crystal  space group  case  method  remark  highest Γ-point phonon frequency [cm^-1]  lab value
PtPdSi  P4/nmm  -  DFT-HSE06  without LO-TO splitting  479  -
AgAuCl4  C2/c  +2% biaxial strain in the (001) plane, other dimensions held  PET-OMAD-S+D3(BJ) (machine-learned potential)  without LO-TO splitting  347  -
FeRhF6  R-3  -  DFT-PBEsol  without LO-TO splitting  557  -
LiIrSe2  R-3m  -  DFT-r2SCAN  without LO-TO splitting  209  -
Cd2In2O5  R3m  -  MACE-MPA-0 (machine-learned potential)  without LO-TO splitting  545  -
GeC2N4  Pn-3m  -  DFT-HSE06  without LO-TO splitting  2477  -
AlN  -  applied [0001]–[11-20] shear of +1.12%  DFT-PBEsol  without LO-TO splitting  715  AlN (F-43m): highest zone-centre phonon 646 cm⁻¹ (film, infrared spectroscopic ellipsometry)
In2Al2P3As  P3m1  on the lattice of Ga2Al2P3As  DFT-PBEsol  without LO-TO splitting  487  -
Cu2P  Fm-3m  -  DFT-r2SCAN  without LO-TO splitting  278  -
ordered In0.8Ga0.2As0.6Sb0.4  R3m  -  SOGGA  without LO-TO splitting  219  -
CdB2GeO6  R-3  -  SevenNet-0 (machine-learned potential)  without LO-TO splitting  1186  -
Ca2HfTaSb4  P2/m  -  DFT-r2SCAN  without LO-TO splitting  209  -
PtNi4  I4/m  -  MEAM (force field)  without LO-TO splitting  257  -
Cu2ZnPbSe4  I-4  at 4 GPa  DFT-r2SCAN  without LO-TO splitting  227  -
BF2  P21/c  P = 2 GPa  PET-OMAD-S+D3(BJ) (machine-learned potential)  doubtful: it relaxed to a cell whose proportions differ from the given one's by over 8%; without LO-TO splitting  1402  -
RuNiAl2  Cmmm  -  DFT-PBEsol  without LO-TO splitting  445  -